Simulation summary

α-bismuth oxide in P2_1/c, #14, +1.5% biaxial strain in the (001) plane | DFT (PBEsol) | volume 16.6 Å³ per atom [experimental value: unstrained Bi2O3 (P21/c): volume 16.51 Å³/atom (diffraction)]
NbIrCuAl in P42/mmc | PET-OMat-S (machine-learned potential) | lowest optical phonon at the zone centre (negative if imaginary) -77.52 cm⁻¹
Zn4PdSc5 in P4/mmm, #123 | HISS | calculated band gap 0.00 eV
P2TeSeS in C2/m, #12 | PBEsol+D3(BJ) (remark: doubtful: it relaxed to a cell whose proportions differ from the given one's by over 8%) | volume 20.0 Å³ per atom
Ga3Co2Mg2 in C2/m, #12, +1% biaxial strain in the (001) plane | PET-OMat-S (machine-learned potential) | volume 15.8 Å³ per atom
Fr3RbCu4 in Pmmm, +1% biaxial strain in the (001) plane | DFT (PBEsol) | calculated band gap 0.00 eV
Mn3Co4Ni5 in Pmm2 | PET-OMat-S (machine-learned potential) | volume 11.2 Å³ per atom
chalcopyrite magnesium silicon arsenide, +1.5% shear strain between [100] and [001] | QSGW | onset of strong absorption (10 per μm) 3.042 eV | reflectance at 589 nm 27.59 % | refractive index at 589 nm 3.213 | extinction coefficient at 589 nm 0.000 | refractive index at 193 nm 1.781 | extinction coefficient at 193 nm 2.485
MnCsSb in P4/nmm, #129 | DFT (PBEsol) | calculated band gap 0.56 eV
Cd4SrGe3 in P4/mmm, #123 | HSE06 hybrid DFT | calculated band gap 0.00 eV
Mn4P3 in C2/m, #12, at 3 GPa | r2SCAN meta-GGA | longest distance from Mn to its first shell of neighbours 2.559 Å | change in volume -6.071 %
ordered Hf0.6Zr0.4O2 in R-3m, #166 | DFT (PBEsol) | energy of formation -3.53 eV per atom
MgPb3S4 in P4/mmm, #123, +3% biaxial strain in the (001) plane | HSE06 hybrid DFT | lattice constant a 4.260 Å | lattice constant c 11.47 Å | density 6.176 g/cm³ | mean distance to the nearest neighbour 2.734 Å | shortest distance from Mg to its first shell of neighbours 2.558 Å | longest distance from Mg to its first shell of neighbours 3.012 Å
hexagonal diamond silicon | Stillinger-Weber (force field) | volume 20.0 Å³ per atom [experimental value: Si (Fd-3m): volume 20.02 Å³/atom (300 K, diffraction)]
ZrPd7 in Fm-3m, at 3 GPa | optPBE-vdW | density of states within about 0.2 eV of the Fermi level 0.820 states/eV per atom | shear modulus (Hill average) 61.04 GPa | Young's modulus (Hill average) 164.4 GPa | elastic constant C11 223.1 GPa | elastic constant C12 156.6 GPa | elastic constant C44 91.57 GPa
TiSc2MgO in P4/mmm, #123 | DFT (PBEsol) | volume 16.3 Å³ per atom
GaIn2Ni9N3 in P-3m1, #164 | r2SCAN meta-GGA | volume 11.1 Å³ per atom
ScO2 (scandium dioxide) in Fm-3m, #225 | DFT-LDA | volume 10.3 Å³ per atom
β-lithium phosphate, -1% uniaxial strain along [100] | evGW@r2SCAN | calculated smallest direct gap 10.33 eV [experimental value: unstrained Li3PO4 (Pnma): optical gap 8.37 eV (single crystal, 78 K, optical absorption edge at K = 100 cm-1)]
ordered AlP0.5As0.5 in P-3m1, #164 | DFT (PBEsol) | volume 17.0 Å³ per atom
CaAgCl4 in I4/mcm | DFT (PBEsol) | energy of formation -1.41 eV per atom
Mo3Zr4 in C2/m, #12 | DFT (PBEsol) | volume 18.7 Å³ per atom
Li2HgSnS2Se2 in Fmm2 | BEEF-vdW | energy of formation -0.74 eV per atom
HfV3S5Te3 in P3m1 | SCAN+rVV10 (remark: doubtful: it includes the strain energy of another functional's geometry) | energy of formation -0.87 eV per atom